First-principles data

FrAuSe [Cmcm]; r²SCAN; atomic volume 42 Å³ per atom
Ni2In-type MnCoGe; vdW-DF-cx; atomic volume 12 Å³ per atom
NbPdGe [I4/mmm]; r2SCAN+rVV10; atomic volume 16 Å³ per atom
Zr2AgAl [P4/mmm]; r2SCAN+rVV10; atomic volume 19 Å³ per atom
Ga2Al3O8 [C2/m], -1% biaxial strain in the (010) plane; SevenNet-0 (machine-learned potential); atomic volume 10 Å³ per atom
Ta5Mn [P4/mmm]; HSEsol; atomic volume 16 Å³ per atom
Na3Cd2Cl7 [I4/mmm]; r²SCAN; atomic volume 27 Å³ per atom
B8 aluminum arsenide; SCAN; atomic volume 18 Å³ per atom [experiment: AlAs (F-43m): volume = 22.67 Å³/atom (diffraction)]
MgCdPbSiPAs3 [P1]; r²SCAN; atomic volume 26 Å³ per atom
Ba4BiAsO8 [Cmmm], +1.5% uniaxial strain along [100]; r2SCAN+D3(BJ)+SOC; atomic volume 17 Å³ per atom
SnHfSi2O8 [P2/m]; GGA-PBEsol; atomic volume 10 Å³ per atom
Zr3CuZn2 [P4/mmm]; MACE-MPA-0 (machine-learned potential); atomic volume 18 Å³ per atom
HfAu4Zn3 [P4/mmm]; optB86b-vdW; atomic volume 17 Å³ per atom
Mo3Al5 [Fmm2]; r²SCAN; atomic volume 15 Å³ per atom
Sc3ZnAl3Si2 [P-62m]; DFT-LDA; atomic volume 16 Å³ per atom
MgTaRh2 [P4/mmm]; GGA-PBEsol; atomic volume 15 Å³ per atom